Calculated properties

When aluminum tantalate (AlTaO4) [I-4m2] is calculated with HSE, the calculated E_g is 3.7 eV.
We ran r2SCAN+rVV10 on ScInGa2O6 [R3] (+4.5% shear, axes [1-100] and [11-20]) and found that its calculated E_g is 3.4 eV.
When α-zirconium (-1.5% equibiaxial strain in (10-10)) is calculated with GGA-PBE, the calculated E_g is 0.0 eV. As measured, unstrained Zr (hexagonal, P63/mmc) has a band gap of 0 eV (a metal, no gap).
We ran GGA-PBEsol on Cs4PbCl6 [R-3c] (-2.4% equibiaxial strain in (11-20)) and found that its calculated E_g is 4.1 eV. In the lab, unstrained Cs4PbCl6 (R-3c) shows an optical gap of 4.37 eV (optical absorption).
When NbTe [P-3m1] is calculated with HSE, the calculated E_g is 0.0 eV.
We ran GGA-PBEsol on Mo2Re [Fmmm] (-2% equibiaxial strain in (001)) and found that its calculated E_g is 0.0 eV. In the lab, unstrained Mo2Re (phase not stated) shows a band gap of 0 eV (a metal, no gap).
We ran r²SCAN on YGa5N6 [Cm] and found that its calculated E_g is 2.1 eV.
We ran vdW-DF on LaNiInGa [Cmmm] and found that its calculated E_g is 0.0 eV.
We ran HSE on an ultrathin sheet of ordered Cd0.5Zn0.5Cl2 and found that its calculated E_g is 5.5 eV.
We ran GGA-PBEsol on HfW2CN2 [P3m1] (under 6 GPa) and found that its calculated E_g is 0.0 eV.
When Mn3Co3Sn2 [Amm2] is calculated with GGA-PBEsol, the calculated E_g is 0.0 eV.
We ran PBE+SOC on rutile hafnia and found that its calculated E_g is 3.9 eV. Measurements on HfO2 (monoclinic, P21/c) find a band gap of 6.0 eV (approximate).
When In2Ga2S3Se [P3m1] ((0001) biaxial strain, ε_∥ = +1.5%, ε_⊥ = 0) is calculated with HSE06@PBE, the calculated E_g is 1.3 eV.
We ran HSEsol on wurtzite magnesium selenide [P63mc] and found that its calculated E_g is 3.5 eV. In experiments on MgSe (zinc blende, F-43m), the band gap is 4.05 eV (300 K).
We ran HSE06@PBE on ordered Ge0.25Si0.75C [P3m1] (under 20 GPa) and found that its calculated E_g is 2.0 eV.
When ScYAl2O6 [R32] (at 4.5 GPa) is calculated with LDA, the calculated E_g is 4.0 eV.